Calculated properties

Rb4MoS4 (P-43m) by WC -> highest spin magnetic moment among all atomic sites 1.422 μ_B
C10H24Cu2N4O8 (P-1), at 2 GPa by LDA+U (remark: not the ground state) -> highest spin magnetic moment among all atomic sites 0.604 μ_B
CrFCl2 (Immm) by TM -> highest spin magnetic moment among all atomic sites 2.836 μ_B
MnH12TeO9 (R3), at 3 GPa by TPSS -> highest spin magnetic moment among all atomic sites 4.582 μ_B
CoPt3 (P4/nmm), fixed CoMn3 cell by HSE06 hybrid DFT (remark: doubtful) -> highest spin magnetic moment among all atomic sites 1.812 μ_B; vs measured: unstrained CoPt3 (L1_2 ordered, Pm-3m): ordered moment = 1.64 μB (for Co, bulk, chemically ordered, polarized neutron scattering)
FeGaO4 (I41md) by r2SCAN meta-GGA -> highest spin magnetic moment among all atomic sites 2.293 μ_B
NiSeO3 (Pnma), biaxially strained by -4.5% in the (001) plane by r2SCAN meta-GGA (remark: not the ground state) -> highest spin magnetic moment among all atomic sites 1.689 μ_B, strain-induced change in total energy 28.62 meV/atom, average in-plane stress (tensile positive) -9.922 GPa; vs measured: unstrained NiSeO3 (Pnma): ordered moment = 2.11 μB (for Ni, 2.3 K, neutron powder diffraction)
K2MnGeF6 (R-3), two-up, one-down spin sequence by DFT (PBEsol) -> highest spin magnetic moment among all atomic sites 4.501 μ_B, energy relative to the ferromagnetically initialized state -4.128 meV per Mn atom
Sr2UCu2S5 (C2/m) by HSE06 hybrid DFT -> highest spin magnetic moment among all atomic sites 1.871 μ_B
C6H6Cl6FeO9Ru2 (P-1), at 0.5 GPa by DD-RSH-CAM -> highest spin magnetic moment among all atomic sites 3.668 μ_B
PuO (R-3m), ε_[1-100] = +0.8%, uniaxial by DFT (PBEsol) -> highest spin magnetic moment among all atomic sites 4.223 μ_B, strain-induced change in total energy 0.738 meV/atom, applied uniaxial stress (σ > 0 for tension) 1.631 GPa
Eu3HgSTe3 (R3m) by HSE06 hybrid DFT -> highest spin magnetic moment among all atomic sites 6.962 μ_B
PuF3 (P63/mmc) by r2SCAN meta-GGA -> highest spin magnetic moment among all atomic sites 4.992 μ_B
Ag2CoI4 (P-42m), two-up, one-down spin sequence by r2SCAN+rVV10 -> highest spin magnetic moment among all atomic sites 2.442 μ_B, ΔE with respect to the parallel-spin start -3.116 meV per Co atom
Na2Co2TeO6 (C2/m) by OFR2 -> highest spin magnetic moment among all atomic sites 2.569 μ_B; vs measured: ordered moment = 1.83 μB (for Co, 1.6 K, neutron powder diffraction)
Ni2CoTaO6 (R3) by r2SCAN meta-GGA -> highest spin magnetic moment among all atomic sites 2.880 μ_B